crystal  space group  system  experiment  method  remark  calculated VBM–CBM gap [eV]
rock-salt AgBr  Fm-3m  -  band gap = 2.71 eV (single crystal, indirect, cryogenic temperature)  DFT-PBE  -  0.7
mullite-type Bi2Fe4O9  -  -  band gap = 2.1 eV (approximate value)  DFT-PBE  -  0.7
defect chalcopyrite ZnIn2Te4  -  -  band gap = 1.4 eV (indirect, photoconductivity)  HSE06, corrected for spin-orbit coupling  -  1.4
skutterudite CoAs3  Im-3  -  band gap = 0.25 eV (skutterudite, approximate)  vdW-DF-cx  -  0.0
Rb5Li6B11O22  C2  on the r2SCAN structure  -  r2SCANh  -  5.8
argyrodite-type Ag7AsS6  -  -  -  PBE+D3  -  0.5
NbS2Cl2  C2/m  on the r2SCAN+rVV10 structure  band gap = 1.89 eV (single crystal, 298 K, indirect, optical absorption)  CAM-B3LYP  -  5.3
2H-WSe2  P63/mmc  -  band gap = 1.2 eV (2H, bulk, indirect)  r2SCANh  -  1.8
CaZnOS  P63mc  -  band gap = 4.27 eV (powder, diffuse reflectance)  PBE+D3  -  2.9
marcasite FeTe2  Pnnm  -  band gap = 0.35 eV (electrical transport)  B3LYP  -  1.8
cubic CaTiO3  Pm-3m  -  CaTiO3 (perovskite, Pnma): band gap = 3.5 eV (approximate)  DFT-HSE06  -  3.4
BaIn2O4  P2_1/c  -  band gap = 2.8 eV (monoclinic, powder, diffuse reflectance)  vdW-DF-cx  -  1.4
tetragonal Zn3P2  -  on the r2SCAN structure  band gap = 1.5 eV  GLLB-SC  -  0.6
defect chalcopyrite ZnGa2Se4  I-4  -  band gap = 2.2 eV (defect chalcopyrite, 298 K, approximate)  rVV10  -  1.1
perovskite KZnF3  Pm-3m  -  -  DFT-r2SCAN  -  4.6
K2Hg3Sn2S8  Aea2  on the r2SCAN+rVV10 structure  band gap = 2.39 eV (α, orthorhombic)  PBE0  -  2.8
cubic BAs  -  -  band gap = 1.82 eV (cubic (zinc blende), single crystal, 300 K, UV-visible absorption)  rev-vdW-DF2  -  1.2
CsErZnTe3  Cmcm  on the r2SCAN+rVV10 structure  band gap = 2.12 eV (orthorhombic, approximate)  LC-ωPBE  4f levels left out  6.3
cubic BaSnO3  Pm-3m  -  band gap = 3.1 eV (perovskite)  r2SCAN+rVV10  -  1.7
LiF  -  -  band gap = 13.7 eV (single crystal, optical absorption)  B3LYP  -  11.7
Cs3Sb2I9  P-3m1  -  band gap = 2.05 eV (layered perovskite)  vdW-DF3-opt2  -  1.3
zinc-blende GaP  F-43m  on the r2SCAN structure  band gap = 2.2 eV (zincblende, 300 K)  G0W0@r2SCAN  -  2.4
Na6Si3OS8  P2_1/c  -  Na6Si3OS8 (monoclinic): band gap = 3.57 eV  DFT-PBE  -  3.3
CsErZnSe3  Cmcm  on the r2SCAN+rVV10 structure  optical gap = 2.56 eV (for the face normal to the 10.9 Å axis, at an unstated temperature, by optical absorption, on a single crystal)  r2SCAN0  4f levels left out  4.0